Simulation summary

Task: estimate the vdW-DF-cx result for scheelite-type hafnium germanate.
Answer: lattice parameter a 4.858 Å and c-axis length 10.488 Å
In experiments on it, a = 4.862 Å (scheelite, X-ray diffraction).

Q: What does r²SCAN give for orthorhombic Pb3(B3O7)(NO3) (Pnma)?
A: The lattice parameter a is 10.392 Å, the b is 7.987 Å and the c-axis length is 11.162 Å.
In experiments on it, a = 10.348, b = 7.891, c = 11.212 Å (293 K, diffraction, on the paper's own axes).